optB86b-vdW run on defect stannite HgIn2Te4 finished: elastic stiffness coefficient c33 = 37.6 GPa, elastic stiffness coefficient c44 = 17.8 GPa, elastic stiffness coefficient c66 = 23.6 GPa [observed: C33 = 44.7 GPa (defect stannite, single crystal, 77 K, ultrasonic), C44 = 21.4 GPa (defect stannite, single crystal, 77 K or room temperature, ultrasonic pulse superposition), C66 = 24.1 GPa (defect stannite, single crystal, ultrasonic pulse superposition)]
revPBE run on rutile MnF2 in P42/mnm finished: elastic stiffness coefficient c33 = 140 GPa, elastic stiffness coefficient c44 = 24.8 GPa, elastic stiffness coefficient c66 = 56.1 GPa [observed: C33 = 165.3 GPa (295 K, average of earlier room-temperature measurements), C44 = 31.85 GPa (rutile, single crystal, 300 K, ultrasonic velocity), C66 = 74.42 GPa (single crystal, 200 K, ultrasonic velocity)]
r²SCANh run on PdH in Fm-3m finished: elastic stiffness coefficient c33 = 215 GPa, elastic stiffness coefficient c44 = 66.8 GPa, elastic stiffness coefficient c66 = 66.8 GPa
LAK run on Bi2ZnB2O7 in Pba2 finished: elastic stiffness coefficient c33 = 176 GPa, elastic stiffness coefficient c44 = 59.4 GPa, elastic stiffness coefficient c66 = 51.2 GPa
r²SCAN+rVV10 run on szomolnokite (FeSO4·H2O) in C2/c finished: elastic stiffness coefficient c33 = 73.5 GPa, elastic stiffness coefficient c44 = 25.3 GPa, elastic stiffness coefficient c66 = 26.9 GPa
r²SCAN run on C in Fd-3m finished: elastic stiffness coefficient c33 = 1112 GPa, elastic stiffness coefficient c44 = 587 GPa, elastic stiffness coefficient c66 = 587 GPa [observed: C44 = 577.4 GPa (cubic, 298 K)]
HSE06+D3 run on AlB2-type TaB2 in P6/mmm finished: elastic stiffness coefficient c33 = 532 GPa, elastic stiffness coefficient c44 = 262 GPa, elastic stiffness coefficient c66 = 276 GPa
B3LYP run on skutterudite CoAs3 finished: elastic stiffness coefficient c33 = 241 GPa, elastic stiffness coefficient c44 = 83.9 GPa, elastic stiffness coefficient c66 = 83.9 GPa
AM05 run on alpha-MoSi2 in I4/mmm finished: elastic stiffness coefficient c33 = 539 GPa, elastic stiffness coefficient c44 = 213 GPa, elastic stiffness coefficient c66 = 209 GPa [observed: C33 = 514.5 GPa, C44 = 207 GPa (C11b, single crystal, 0 K values), C66 = 193.6 GPa]
MS2 run on Be3Mn4Si3O12S in P-43n finished: elastic stiffness coefficient c33 = 169 GPa, elastic stiffness coefficient c44 = 52.9 GPa, elastic stiffness coefficient c66 = 52.9 GPa
SCAN run on normal spinel MgAl2O4 finished: elastic stiffness coefficient c33 = 291 GPa, elastic stiffness coefficient c44 = 156 GPa, elastic stiffness coefficient c66 = 156 GPa [observed: C44 = 154.8 GPa (spinel, single crystal, 298 K, adiabatic, synthetic crystal, ultrasonic pulse-echo-overlap)]
BLYP run on BaV6O11 in P63/mmc finished: elastic stiffness coefficient c33 = 243 GPa, elastic stiffness coefficient c44 = 83.0 GPa, elastic stiffness coefficient c66 = 89.5 GPa
HSEsol run on wurtzite ZnS in P6_3mc finished: elastic stiffness coefficient c33 = 154 GPa, elastic stiffness coefficient c44 = 29.7 GPa, elastic stiffness coefficient c66 = 34.3 GPa [observed: C33 = 140 GPa (single crystal, ultrasonic), C44 = 28.6 GPa, C66 = 32.4 GPa]
OFR2 run on tetragonal WSi2 in I4/mmm finished: elastic stiffness coefficient c33 = 567 GPa, elastic stiffness coefficient c44 = 211 GPa, elastic stiffness coefficient c66 = 213 GPa [observed: C33 = 552.3 GPa, C44 = 211.6 GPa, C66 = 217.5 GPa]
AM05 run on α-quartz-type GaAsO4 finished: elastic stiffness coefficient c33 = 84.1 GPa, elastic stiffness coefficient c44 = 28.6 GPa, elastic stiffness coefficient c66 = 17.4 GPa [observed: C33 = 103.5 GPa (single crystal, Brillouin spectroscopy), C44 = 30.7 GPa (single crystal, Brillouin spectroscopy), C66 = 19.12 GPa (single crystal, Brillouin spectroscopy)]
r²SCANh run on hcp Re in P63/mmc finished: elastic stiffness coefficient c33 = 753 GPa, elastic stiffness coefficient c44 = 157 GPa, elastic stiffness coefficient c66 = 204 GPa [observed: C33 = 682.7 GPa (single crystal, 298 K, adiabatic), C44 = 168.5 GPa (hexagonal, single crystal, 293 K, ultrasonic), C66 = 171.4 GPa (hexagonal, single crystal, 298 K)]
optB86b-vdW run on half-Heusler TiNiSn in F-43m finished: elastic stiffness coefficient c33 = 232 GPa, elastic stiffness coefficient c44 = 67.8 GPa, elastic stiffness coefficient c66 = 67.8 GPa
r²SCANh run on NaCl-type HfC finished: elastic stiffness coefficient c33 = 530 GPa, elastic stiffness coefficient c44 = 197 GPa, elastic stiffness coefficient c66 = 197 GPa [observed: C44 = 180 GPa (B1 NaCl, 298 K)]
vdW-DF2 run on CeSn3 in Pm-3m finished: elastic stiffness coefficient c33 = 57.0 GPa, elastic stiffness coefficient c44 = 21.3 GPa, elastic stiffness coefficient c66 = 21.3 GPa
rev-vdW-DF2 run on rock-salt NbC in Fm-3m finished: elastic stiffness coefficient c33 = 688 GPa, elastic stiffness coefficient c44 = 171 GPa, elastic stiffness coefficient c66 = 171 GPa [observed: C44 = 150 GPa (rock salt, single crystal)]
revPBE+D3 run on Cr3Si in Pm-3n finished: elastic stiffness coefficient c33 = 544 GPa, elastic stiffness coefficient c44 = 161 GPa, elastic stiffness coefficient c66 = 161 GPa [observed: C44 = 129 GPa]
vdW-DF-cx run on α-WC finished: elastic stiffness coefficient c33 = 974 GPa, elastic stiffness coefficient c44 = 317 GPa, elastic stiffness coefficient c66 = 241 GPa [observed: C33 = 972 GPa (single crystal), C44 = 328 GPa (single crystal)]
optB86b-vdW run on hP12-WB2 finished: elastic stiffness coefficient c33 = 682 GPa, elastic stiffness coefficient c44 = 222 GPa, elastic stiffness coefficient c66 = 223 GPa
r²SCAN+rVV10 run on NaCl finished: elastic stiffness coefficient c33 = 65.6 GPa, elastic stiffness coefficient c44 = 13.8 GPa, elastic stiffness coefficient c66 = 13.8 GPa [observed: C44 = 12.6 GPa (single crystal, 298 K, adiabatic), C66 = 12.8 GPa (single crystal)]
PBE+D3 run on CeOs4P12 in Im-3 finished: elastic stiffness coefficient c33 = 363 GPa, elastic stiffness coefficient c44 = 122 GPa, elastic stiffness coefficient c66 = 122 GPa
rVV10 run on NZP-type RbTi2(PO4)3 finished: elastic stiffness coefficient c33 = 219 GPa, elastic stiffness coefficient c44 = 78.6 GPa, elastic stiffness coefficient c66 = 47.5 GPa
SCAN run on rock-salt YS in Fm-3m finished: elastic stiffness coefficient c33 = 244 GPa, elastic stiffness coefficient c44 = 25.3 GPa, elastic stiffness coefficient c66 = 25.3 GPa [observed: C44 = 30 GPa]
MS2 run on spinel CdCr2Se4 in Fd-3m finished: elastic stiffness coefficient c33 = 99.8 GPa, elastic stiffness coefficient c44 = 37.9 GPa, elastic stiffness coefficient c66 = 37.9 GPa
revTPSS run on sellaite (MgF2) finished: elastic stiffness coefficient c33 = 196 GPa, elastic stiffness coefficient c44 = 53.1 GPa, elastic stiffness coefficient c66 = 93.1 GPa [observed: C33 = 204.7 GPa (sellaite, single crystal), C44 = 55.4 GPa (single crystal), C66 = 97.8 GPa (single crystal, 298 K, ultrasonic pulse)]
r²SCAN0 run on CaZn2 in Imma finished: elastic stiffness coefficient c33 = 72.3 GPa, elastic stiffness coefficient c44 = 21.4 GPa, elastic stiffness coefficient c66 = 20.4 GPa
revPBE+D3 run on Ti2SnC MAX phase finished: elastic stiffness coefficient c33 = 300 GPa, elastic stiffness coefficient c44 = 120 GPa, elastic stiffness coefficient c66 = 105 GPa
optB86b-vdW run on hexagonal ReB2 finished: elastic stiffness coefficient c33 = 1018 GPa, elastic stiffness coefficient c44 = 261 GPa, elastic stiffness coefficient c66 = 240 GPa [observed: C33 = 1023 GPa (hexagonal ReB2 type, 295 K, resonant ultrasound spectroscopy), C44 = 269 GPa (hexagonal ReB2 type, 295 K, resonant ultrasound spectroscopy), C66 = 241 GPa (hexagonal ReB2 type, 295 K, resonant ultrasound spectroscopy)]